First-principles data

Ge1 N4 Si2 (space group Pm, #6) / PET-MAD-S 1.6 (machine-learned potential) / volume 11.0 Å³ per atom
C6 Pb1 Si5 (space group P3m1, #156) / PET-OMat-S (machine-learned potential) / lowest optical phonon at the zone centre (negative if imaginary) 67.66 cm⁻¹
C3 Nb2 Ta1 V1 (space group R3m, #160) / MACE-MPA-0 (machine-learned potential) (remark: without LO-TO splitting) / top optical phonon 630 cm⁻¹
PbO, sheet, +0.5% biaxial strain in its plane / HSE06 / calculated smallest direct gap 3.359 eV
fluorite TiO2 (space group Fm-3m) / revPBE / volume 9.6 Å³ per atom [lab value: TiO2 (P42/mnm): volume = 10.40 Å³/atom (diffraction)]
Bi2 Ca1 Mg2 (space group P-3m1, #164), uniaxial [0001] strain of +3%, laterally clamped / PBEsol / hole mass (harmonic mean over directions) 0.101 m_e / energy relative to the unstrained cell 4.624 meV/atom / uniaxial stress, positive in tension 1.770 GPa [lab value: unstrained Bi2 Ca1 Mg2 (P-3m1): hole mass = 0.46 m_e (single crystal, density-of-states mass from room-temperature Seebeck and Hall data)]
Nb1 S8 Sn3 (space group P-6m2, #187), in the unit cell of NbMo3S8 / PBE / density of states within about 0.4 eV of the Fermi level 0.416 states/eV per atom
ZrSi2Ge3 (space group P3m1) / PBE / energy of formation 0.18 eV per atom